Calculated properties

## Ni6In5Sn in #155
HSE03 results
near-Fermi-level density of states (DOS, window half-width ≈ 0.4 eV): 0.376 states/eV per atom

## HfSi2GeSe8 in #35
HSE06 results
near-Fermi-level density of states (DOS, window half-width ≈ 0.4 eV): 0.206 states/eV per atom

## Y4Cu2LiAgC2 in #139
LDA results
near-Fermi-level density of states (DOS, window half-width ≈ 0.4 eV): 0.758 states/eV per atom

## Fe3Ge in #223
LDA results
near-Fermi-level density of states (DOS, window half-width ≈ 0.4 eV): 0.841 states/eV per atom
spin polarisation in the vicinity of the Fermi level: -10.46 %
largest on-site spin moment: 2.251 Bohr magnetons
lab value: Fe3Ge (Pm-3m): ordered moment = 2.2 μB (for Fe, by magnetisation measurements)

## Hf2WPd in #65
SOGGA results
near-Fermi-level density of states (DOS, window half-width ≈ 0.4 eV): 0.684 states/eV per atom

## LaTi2Ir3 in #123
SCAN+rVV10 results
near-Fermi-level density of states (DOS, window half-width ≈ 0.4 eV): 0.470 states/eV per atom

## WAlO4 in Cmmm
AM05 results
remark: doubtful
near-Fermi-level density of states (DOS, window half-width ≈ 0.4 eV): 0.184 states/eV per atom

## Mn2RuGa3 in #123
LDA (VWN) results
near-Fermi-level density of states (DOS, window half-width ≈ 0.4 eV): 0.822 states/eV per atom
spin polarisation in the vicinity of the Fermi level: -30.26 %
largest on-site spin moment: 2.651 Bohr magnetons

## HfMo3Zr2C2N4 in Amm2
PBEsol results
near-Fermi-level density of states (DOS, window half-width ≈ 0.4 eV): 0.510 states/eV per atom
maximum phonon frequency at Γ (simulation cell): 710.8 cm^-1

## HfZrSb in #15
optB88-vdW results
near-Fermi-level density of states (DOS, window half-width ≈ 0.4 eV): 0.687 states/eV per atom

## Co2VSi3 in P-4m2
HSE06 results
near-Fermi-level density of states (DOS, window half-width ≈ 0.4 eV): 0.291 states/eV per atom

## MgMn4Sn in #216
N12 results
near-Fermi-level density of states (DOS, window half-width ≈ 0.4 eV): 1.442 states/eV per atom

## AuAg2Sn in #12
LDA results
near-Fermi-level density of states (DOS, window half-width ≈ 0.4 eV): 0.310 states/eV per atom

## CrIr3 in #10
HSE06 results
remark: not the ground state
near-Fermi-level density of states (DOS, window half-width ≈ 0.4 eV): 0.568 states/eV per atom
largest on-site spin moment: 3.076 Bohr magnetons

## SrAgIn in #44
HSE06 results
near-Fermi-level density of states (DOS, window half-width ≈ 0.4 eV): 0.452 states/eV per atom

## Nb4S3Se5 in #156, +1.2% [1-100] uniaxial strain
r²SCAN+rVV10 results
near-Fermi-level density of states (DOS, window half-width ≈ 0.4 eV): 0.705 states/eV per atom